DFT results

Compound & Symmetry & System & Functional & Remark & Result & experiment \\
\hline
K$_2$ZnCdAs$_2$ & P$\bar{4}$m2 & - & PET-OMat-S (machine-learned potential) & without LO-TO splitting & highest zone-center phonon frequency 175 cm-1 & - \\
V$_3$PdCu & I4mm & -3% biaxial strain in the (001) plane & MS1 & - & density of states within about 0.2 eV of the Fermi level 0.861 states/eV per atom & - \\
Ta2Nb2C5 & Cm & - & TM & - & density of states within about 0.2 eV of the Fermi level 0.384 states/eV per atom & - \\
HfTiS$_3$Se & Pm & - & HSE06+D3 & - & volume 21.7 Å³/atom & - \\
Cu3As2O8 & P-1 & -2.25% uniaxial strain along [100] & HSE06 & not the ground state & largest spin moment on one atom 0.788 μB; energy relative to the unstrained cell 1.728 meV/atom; uniaxial stress, positive in tension -1.950 GPa & - \\
V4N & Pm-3m & +1% biaxial strain in the (110) plane & MVS & - & calculated band gap 0.00 eV & - \\
InCu$_7$O$_4$ & C2/m & - & rSCAN & - & mean electron effective mass 0.21 m_e & - \\
VMoSiC$_3$ & P3m1 & - & PBEsol & - & formation energy 0.21 eV/atom & - \\
Sr2PdGa3 & Fmmm & - & PET-MAD-S 1.6 (machine-learned potential) & - & formation energy -0.63 eV/atom & - \\
Ba$_2$PtCu & R3m & - & LDA & - & density of states within about 0.2 eV of the Fermi level 0.939 states/eV per atom; mean Fermi velocity 2.917 10⁵ m/s & - \\
CdBH$_5$ & C2/c & -1% biaxial strain in the (001) plane & r2SCAN & - & mean electron effective mass 0.59 m_e & - \\
WV2S6 & C2/m & - & r2SCAN+rVV10 & - & lattice constant a 15.13 Å; lattice constant b 3.195 Å; lattice constant c 7.075 Å; density 4.962 g/cm³; mean distance to the nearest neighbour 2.318 Å; β of the conventional cell 110.7 ° & - \\
C$_6$H$_4$BrNO & P2$_1$ & - & LDA & - & calculated smallest direct gap 0.582 eV & - \\
LiTaS$_3$ & Pnma & +3% biaxial strain in the (010) plane & evGW0@r2SCAN & - & calculated smallest direct gap 2.152 eV & - \\
AuBr$_3$ & P2$_1$/c & on the lattice of AuCl3 & HSE06+D3(BJ) & - & calculated band gap 1.10 eV & - \\
Sr$_4$Hg$_5$La & P4/mmm & - & r2SCAN & - & formation energy -0.59 eV/atom & - \\
Fe$_2$AgMg$_3$ & P4/mmm & - & optPBE-vdW & - & net magnetic moment 0.74 μB/atom & - \\
Hf$_3$ZrN$_2$Te$_2$ & P3m1 & - & MACE-MPA-0 (machine-learned potential) & without LO-TO splitting & highest zone-center phonon frequency 427 cm-1 & - \\
C$_4$H$_5$BrClN$_3$ & P$\bar{1}$ & - & rev-vdW-DF2 & doubtful & hole mass (harmonic mean over directions) 1.891 m_e & - \\
Ba$_3$Al$_2$In$_4$ & C2/m & at 3 GPa & r2SCAN & - & lattice constant a 12.03 Å; lattice constant b 4.938 Å; lattice constant c 9.484 Å; density 5.660 g/cm³; mean distance to the nearest neighbour 3.003 Å; shortest distance from Al to its first shell of neighbours 2.743 Å & - \\
RaMnWO6 & P312 & at 6 GPa & PBEsol & - & largest spin moment on one atom 2.681 μB & - \\
Ca$_2$SbH & P4/nmm & - & PET-OMat-S (machine-learned potential) & - & volume 23.1 Å³/atom & - \\
TaMoAsP & Imm2 & -0.75% uniaxial strain along [100] & r2SCAN & - & longest distance from Ta to its first shell of neighbours 2.624 Å; mean transverse strain 0.218 % & - \\
Ti$_2$Si$_2$O$_7$ & C2/m & +0.75% uniaxial strain along [010] & HSE06 & - & net magnetic moment 0.18 μB/atom & - \\
PbBi2HfO6 & R3 & - & r2SCAN & - & density 9.533 g/cm³; mean distance to the nearest neighbour 2.176 Å; lattice constant a 6.032 Å; mean distance from the Pb site to its 6 nearest neighbours 2.542 Å & - \\
TiMnAu$_6$ & C2/m & - & BEEF-vdW & - & volume 17.8 Å³/atom & - \\
Mg$_4$Nb$_2$O$_9$ & P321 & P321 order with 50% unlike pairs & HSE06 & - & density 4.240 g/cm³; mean distance to the nearest neighbour 1.931 Å; lattice constant a 5.218 Å; lattice constant c 14.19 Å & - \\
Pt2GeSn & Fdd2 & - & PET-OMat-S (machine-learned potential) & - & formation energy -0.51 eV/atom & - \\
SrCa$_7$Ni$_4$ & P1 & +1.5% biaxial strain in the (100) plane & MACE-MPA-0 (machine-learned potential) & - & energy relative to the unstrained cell 1.793 meV/atom; mean in-plane stress, positive in tension 0.594 GPa & - \\
Sr2BiSbO6 & R-3 & at 4 GPa & PBEsol & - & mean electron effective mass 0.49 m_e & - \\
NbPt$_3$ & Pmmn & - & r2SCAN & - & lattice constant a 4.592 Å; lattice constant b 5.572 Å; lattice constant c 4.897 Å; density 17.98 g/cm³; mean distance to the nearest neighbour 2.780 Å & a = 4.564, b = 5.534 Å (cell quoted from ICSD 645212, on the paper's own axes) \\
sigma-phase Ta$_2$Al & - & +2.4% biaxial strain in the (001) plane & r2SCAN & - & density of states within about 0.4 eV of the Fermi level 0.600 states/eV per atom; energy relative to the unstrained cell 21.19 meV/atom; mean in-plane stress, positive in tension 8.152 GPa & - \\